1. tetragonal HfO2: GGA-PBE volume 11.2 Å³/atom; vs measured: HfO2 (P21/c): volume = 11.53 Å³/atom (diffraction)
2. chalcopyrite CdGeAs2, biaxial ε∥ = +0.75%, (001) plane: LDA lowest optical phonon at the zone centre (negative if imaginary) 44.71 cm⁻¹
3. KNbO3 (space group Pm-3m), biaxial ε∥ = +1.5%, (001) plane: LAK theoretical band gap 1.87 eV
4. Al2NP (space group R3m): GGA-PBE energy of formation -0.67 eV/atom
5. VSn4S9Se (space group P3m1): PBE+D3(BJ) volume 21.7 Å³/atom
6. ZrNbN2 (space group P4/mmm), +0.5% biaxial strain in the (001) plane: GGA-PBEsol strain normal to the (001) plane -0.237 %
7. Pt3S4Se2 (space group P-3m1), constrained to the Ge3S4Se2 lattice: HSEsol theoretical band gap 1.46 eV
8. Ta2O5 (space group Cmmm), biaxial ε∥ = +1%, (001) plane: GGA-PBEsol longest distance from Ta to its first shell of neighbours 2.217 Å, strain normal to the (001) plane -0.108 %
9. SnGeSi6 (space group R3m): r²SCAN lowest optical phonon at the zone centre (negative if imaginary) 98.48 cm⁻¹
10. GeSi2 (space group P-3m1): LDA lowest optical phonon at the zone centre (negative if imaginary) 74.64 cm⁻¹
11. GaAlBi2 (space group P3m1): r²SCAN lattice constant a 4.484 Å, lattice constant c 7.392 Å, density 6.641 g/cm³, mean distance to the nearest neighbour 2.751 Å
12. orthorhombic tridymite (SiO2) (space group C222_1): HSE06@PBE theoretical band gap 7.26 eV; vs measured: SiO2 (hexagonal, P3121): band gap = 8.9 eV (direct)
13. Li2In (space group Cmcm): LDA density of states within about 0.2 eV of the Fermi level 0.261 states/eV per atom
14. Li4TaRh3O8 (space group R-3m): GGA-PBEsol density 6.957 g/cm³, mean distance to the nearest neighbour 2.046 Å, lattice constant a 6.000 Å, lattice constant c 14.82 Å, mean distance from the Rh site to its 6 nearest neighbours 2.138 Å
15. Ga2PI (space group R3m): rev-vdW-DF2 hole mass (harmonic mean over directions) 0.388 m_e
16. Ba2HgB2O6 (space group R-3m): PBE0@PBE theoretical smallest direct gap 3.972 eV